| Formula | Symmetry | System | Theory | Calculated smallest valence-to-conduction band separation at the same k-point [eV] | lab value |
|---|---|---|---|---|---|
| cesium mercury tin sulfide (Cs2HgSn3S8) | P212121 | based on the r²SCAN-rVV10 crystal structure | HSE06 with spin-orbit coupling | 2.59 | band gap 2.72 eV (orthorhombic) |
| zinc-blende GaSb | F-43m | on the r2SCAN+rVV10 structure | r2SCAN with spin-orbit coupling | 0.30 | band gap 0.67 eV |